First-principles data

Q: What does GGA-PBE give for ordered Hf0.5Zr0.5O2 (space group Pmmn) (+1.6% [001] uniaxial strain)?
A: The first-shell Zr bond distance (max.) is 2.071 Å and the average transverse strain is -0.147 %.

Task: estimate the PET-OMat-S (machine-learned potential) result for rock-salt BaO (space group Fm-3m).
Answer: atomic volume 22.1 Å^3/atom

Task: estimate the SevenNet-0 (machine-learned potential) result for Cr2FeCoO6 (space group R3) (biaxially strained by +1% in the (11-20) plane, cell otherwise fixed).
Answer: strain energy 2.047 meV/atom and average in-plane stress (tensile positive) 3.076 GPa

Q: What does rev-vdW-DF2 give for WMoSeTe3 (space group P3m1)?
A: The lattice parameter along the a axis is 3.477 Å, the length of lattice vector c is 13.81 Å, the calculated density is 8.517 g/cm3, the avg. NN distance r_NN is 2.675 Å, the shortest bond length from Se to its first coordination sphere is 2.569 Å and the first-shell Se bond distance (max.) is 2.569 Å.

Task: estimate the GGA-PBEsol result for calcite LuBO3 (biaxially strained by +2% in the (0001) plane, cell otherwise fixed).
Answer: direction-averaged hole mass m_h (harmonic mean) 1.324 m_e, strain energy 10.53 meV/atom and average in-plane stress (tensile positive) 7.742 GPa

Task: estimate the GGA-PBE result for Bi2PbSnO6 (space group R-3).
Answer: elastic Debye temperature θ_D 253.3 K

Task: estimate the GGA-PBEsol result for CaMgMn2Bi4 (space group Pmm2) (at 4 gigapascals).
Answer: atomic volume 23.0 Å^3/atom

Q: What does SevenNet-0 (machine-learned potential) give for MgCuW2O8 (space group P2)?
A: The atomic volume is 11.4 Å^3/atom.

Task: estimate the PBE0@PBE result for ordered Cd0.25Mg0.5Zn0.25S0.75Se0.25 (space group Cm) (under biaxial strain of +1.2% in the (001) plane).
Answer: calculated min. direct gap 3.669 eV

Task: estimate the DFT-LDA result for MoSSe (space group P3m1).
Answer: conduction-band effective mass 0.62 m_e

Task: estimate the GGA-PBE result for zabuyelite (Li2CO3) (space group C2/c) (-2.25% biaxial strain in the (100) plane).
Answer: conduction-band effective mass 1.82 m_e

Task: estimate the PBE+D3(BJ) result for Tl2Al2SSe3 (space group P3m1) (-1.6% uniaxial strain along [1-100]).
Answer: strain energy 1.452 meV/atom and axial stress under uniaxial loading (tensile positive) -1.068 GPa

Task: estimate the r²SCAN result for PdAuSn8 (space group C222) (remark: doubtful: it includes the strain energy of another functional's geometry).
Answer: formation energy from the elements -0.07 eV per atom

Task: estimate the PET-OMat-S (machine-learned potential) result for WAs2 (space group C2/m) (under biaxial strain of -0.8% in the (010) plane).
Answer: strain energy 1.908 meV/atom and average in-plane stress (tensile positive) -2.216 GPa

Task: estimate the GGA-PBEsol result for In7AlP3Sb5 (space group P3m1) (+1.6% biaxial strain in the (0001) plane).
Answer: (0001) out-of-plane strain -0.888 %

Task: estimate the rev-vdW-DF2 result for Na2BaMgPNO8 (space group P3) (+3.6% uniaxial strain along [11-20]) (remark: doubtful).
Answer: direction-averaged hole mass m_h (harmonic mean) 3.560 m_e

Task: estimate the PET-OMAD-S (machine-learned potential) result for pyrite-type PtSb2 (space group Pa-3).
Answer: arithmetic mean of the Voigt and Reuss shear moduli 51.25 GPa, modulus of elasticity (Hill average) 132.6 GPa, second-order elastic constant C11 184.2 GPa, second-order elastic constant C12 68.21 GPa, second-order elastic constant C44 47.19 GPa and Poisson's ratio (Voigt–Reuss–Hill average) 0.293
Experimentally, it has a C11 of 260 GPa (pyrite, single crystal, 298 K, ultrasonic pulse-echo), a C12 of 68 GPa (pyrite, single crystal, 298 K, ultrasonic pulse-echo) and a C44 of 59 GPa (pyrite, single crystal, 298 K, ultrasonic pulse-echo).

Q: What does GGA-PBEsol give for ZrSiO4 (space group Cmmm)?
A: The elastic Debye temperature θ_D is 774.0 K.
As measured, ZrSiO4 (zircon, I41/amd) has a Debye temperature of 725 K (from elastic constants set iii).

Q: What does MACE-MPA-0 (machine-learned potential) give for PtRhCo2 (space group P2/m)?
A: The formation energy from the elements is 0.15 eV per atom.

Q: What does MACE-MPA-0 (machine-learned potential) give for VSn2 (space group Fddd)?
A: The formation energy from the elements is -0.06 eV per atom.

Q: What does GW (G₀W₀@PBE) give for zinc-blende ZnS (space group F-43m) (-0.8% [001] uniaxial strain)?
A: The calculated min. direct gap is 3.111 eV.
In the lab, unstrained ZnS (β, F-43m) shows a band gap of 3.66 eV.

Task: estimate the HSE result for ordered Ba0.5Ca0.5RuO3 (space group I-42m) (lattice fixed to that of SrCaRu2O6).
Answer: calculated band gap 0.00 eV

Task: estimate the GGA-PBE result for ordered KCl0.5Br0.5 (space group R-3m) (biaxially strained by +2.25% in the (0001) plane, cell otherwise fixed).
Answer: strain energy 3.489 meV/atom and average in-plane stress (tensile positive) 0.674 GPa

Q: What does PBE+D3(BJ) give for W2MoReTe8 (space group Pm) (at 4 gigapascals)?
A: The DOS within ~0.4 eV of E_F is 0.404 states/eV per atom.

Q: What does GGA-PBE give for AlPb2NbO6 (space group Pmm2)?
A: The formation energy from the elements is -2.12 eV per atom.

Task: estimate the LDA (VWN) result for Nb3AlC2 (space group P63/mmc).
Answer: DOS within ~0.4 eV of E_F 0.288 states/eV per atom

Task: estimate the LAK result for TiNbO4 (space group Cmmm) (remark: doubtful: it includes the strain energy of another functional's geometry).
Answer: energy difference ΔE with respect to the I41/a phase -103.7 meV/atom

Q: What does EAM (force field) give for Co2Ni (space group I4/mcm)?
A: The atomic volume is 11.7 Å^3/atom.

Q: What does PET-OMat-S (machine-learned potential) give for PtCoSi4 (space group R-3m)?
A: The second-order elastic constant C44 is 46.96 GPa, the Poisson's ratio (Voigt–Reuss–Hill average) is 0.368, the longitudinal wave velocity of the polycrystalline aggregate is 5.685 km s⁻¹, the v_t (polycrystal) is 2.601 km s⁻¹ and the elastic Debye temperature θ_D is 358.1 K.

Task: estimate the GGA-PBE result for Fe2IrPd (space group P4/mmm) (remark: not the ground state).
Answer: atomic volume 13.5 Å^3/atom

Q: What does MACE-MPA-0 (machine-learned potential) give for CuAlC2O6 (space group R-3) (biaxially strained by +1.5% in the (0001) plane, cell otherwise fixed)?
A: The strain energy is 4.042 meV/atom and the average in-plane stress (tensile positive) is 4.290 GPa.

Q: What does GGA-PBEsol give for SiO2 (space group C2221)?
A: The atomic volume is 13.5 Å^3/atom.
In the lab, it shows a volume of 15.08 Å³/atom (diffraction).